DFT results

ScIrGa5 (P4/mmm)
functional: HISS
theoretical bandgap energy: 0.00 eV

GeS (P3m1), +2% biaxial strain in the (0001) plane
functional: HSE12s
theoretical bandgap energy: 0.88 eV
observed: unstrained GeS (orthorhombic layered, Pnma): band gap 1.69 eV (80 K, optical absorption)

Sn$_{3}$Pb$_{3}$S$_{2}$Se$_{4}$ (C2, monoclinic), -0.5% biaxial strain in the (010) plane
functional: HSE
theoretical bandgap energy: 0.29 eV

V$_{5}$RuGe$_{2}$ (P$\bar{4}$m2, tetragonal)
functional: optB86b-vdW
theoretical bandgap energy: 0.00 eV

TiMo (Cmmm)
functional: HSE
theoretical bandgap energy: 0.00 eV

Sc$_{2}$ZrN$_{3}$ (I4/mmm, tetragonal)
functional: HSE
theoretical bandgap energy: 0.00 eV

CuGe$_{2}$As$_{3}$ (Imm2, orthorhombic)
functional: HSE
theoretical bandgap energy: 0.00 eV

RbSnScF$_{6}$ (P1, triclinic)
functional: HSE
theoretical bandgap energy: 5.81 eV

MgZnTe2 (P-4m2), -0.75% biaxial strain in the (001) plane
functional: HSE
theoretical bandgap energy: 2.62 eV

chalcopyrite AgInSe2 (I-42d), +0.5% biaxial strain in the (110) plane
functional: r2SCANh
theoretical bandgap energy: 0.98 eV
observed: unstrained AgInSe2 (I-42d): band gap 1.18 eV

MgAgCl$_{3}$ (P$\bar{3}$1m, trigonal), -1.2% biaxial strain in the (11-20) plane
functional: GGA-PBEsol
theoretical bandgap energy: 3.10 eV

CdCN$_{2}$ (R$\bar{3}$m, rhombohedral), +0.8% biaxial strain in the (11-20) plane
functional: TM
theoretical bandgap energy: 2.29 eV

Mg6In2N (P4/mmm)
functional: HSE
theoretical bandgap energy: 0.00 eV

GeP$_{2}$ (Pa$\bar{3}$, cubic)
functional: HSEsol
theoretical bandgap energy: 0.00 eV

KLi$_{2}$P (R$\bar{3}$m, rhombohedral)
functional: DD-r2SCANH
theoretical bandgap energy: 1.81 eV

Sb2BiPTe2Se4 (Cm)
functional: LDA
theoretical bandgap energy: 0.22 eV